Simulation summary

- ZnSnS2 [Pnma]: HSE06+D3 calculated least direct gap 2.60 eV, calculated band gap with spin-orbit coupling 2.12 eV, density 4.78 g/cm³, energy above competing phases 55 meV/atom
- Hf₂Sc₄PbO₁₂ [P1, no. 1]: r2SCAN meta-GGA density 6.94 g/cm³, energy above competing phases 31 meV/atom
- VTi₄O₈ [P1, no. 1]: r²SCAN+U volume 11.5 Å³/atom
- WV [Cmmm, no. 65], (131) face: r2SCAN meta-GGA surface energy 3.13 J/m2
- TlNiDy [P6̄2m, no. 189]: r2SCAN meta-GGA density 11.68 g/cm³, energy above competing phases 36 meV/atom, states at Fermi level 0.91 per eV per atom
- Be3WN4 [Pmn21], (110) surface: r2SCAN meta-GGA surface energy 1.07 J/m2
- LiInO2 [I41/amd], (001) surface: r2SCAN meta-GGA surface energy 0.95 J/m2
- Ge₅O₂₅As₆ [P3̄1c, no. 163]: r²SCAN+rVV10 net moment 0.00 μB/atom
- Cd₄SeS₃ [I4/mmm, no. 139]: r2SCAN meta-GGA bulk modulus 79 GPa
- VK₂SbSe₂S₃ [P2₁, no. 4]: r²SCAN+rVV10 net moment 0.00 μB/atom
- Rb₈Mo₃O₁₆As [P1̄, no. 2]: r2SCAN meta-GGA shear modulus 10 GPa, Young's modulus 27 GPa
- Be₂Ca₂As₂S [R3̄m, no. 166]: HSE06 hybrid DFT calculated least direct gap 2.71 eV
- CuAg₂PSe₄ [I4̄, no. 82]: DD-r²SCANH with spin-orbit coupling excess of the least direct gap over the band gap by DD-r2SCANH 0.00 eV
- In2O3 [R-3]: r2SCAN meta-GGA volume 13.2 Å³/atom; vs observed: In2O3 (R-3c): volume 12.61 Å³/atom (diffraction)
- GaNiSi [P4/nmm, no. 129]: r2SCAN meta-GGA volume 13.8 Å³/atom
- In4GeS4 [Pa-3]: r2SCAN meta-GGA bulk modulus 33 GPa
- GeMoO₄ [P2₁2₁2, no. 18]: r²SCAN+U largest atomic moment 1.07 μB
- W₂SbTe₃ [Pmn2₁, no. 31]: r²SCAN+rVV10 energy of formation 0.04 eV/atom
- Au₂TbNa₂Te₄ [C2/m, no. 12], (112) face: r2SCAN meta-GGA surface energy 0.26 J/m2
- GaKS₂ [I4̄2d, no. 122], (100) face: r2SCAN meta-GGA surface energy 0.48 J/m2
- CeBa₂N₂ [R3̄m, no. 166]: r²SCAN+U shear modulus 11 GPa, Young's modulus 29 GPa
- Ca₄LiNaRb₂I₁₂ [C2/m, no. 12]: r2SCAN meta-GGA bulk modulus 12 GPa
- B2 NaH: HSE06 hybrid DFT calculated band gap 1.89 eV
- Sc₂BaOTe₂ [P4/mmm, no. 123]: r2SCAN meta-GGA volume 25.3 Å³/atom
- Zn₃B₂O₆ [Pnnm, no. 58]: r2SCAN meta-GGA calculated least direct gap 3.41 eV
- Al₇Sb₂Te₈ [P1, no. 1], (010) face: r²SCAN+rVV10 surface energy 0.43 J/m2
- Hg2InNbO6 [R-3]: r2SCAN meta-GGA calculated band gap 1.67 eV
- Na₂N₂H₆Te [C2/m, no. 12], (001) face: r²SCAN+rVV10 semilocal ionisation energy 3.35 eV, semilocal electron affinity 1.04 eV
- Zn3BeAlAsS4 [C2], P on S's site: r²SCAN, against HSE06's band edges (remark: with a trapped carrier that spread in a larger cell) defect's deepest level, from the nearer band edge 0.38 eV, defect's acceptor level, above the valence-band top 0.38 eV
- AlZnMgLiS₄ [Pc, no. 7]: G₀W₀@r²SCAN (with r²SCAN's spin-orbit coupling added) calculated least direct gap by G0W0 with spin-orbit coupling 5.39 eV, calculated excess of the least direct gap over the band gap by G0W0 with spin-orbit coupling 0.00 eV
- InMo₂Ti [P4/nmm, no. 129]: r2SCAN meta-GGA net moment 0.00 μB/atom
- InLuF₆ [Pmn2₁, no. 31]: r2SCAN meta-GGA net moment 0.00 μB/atom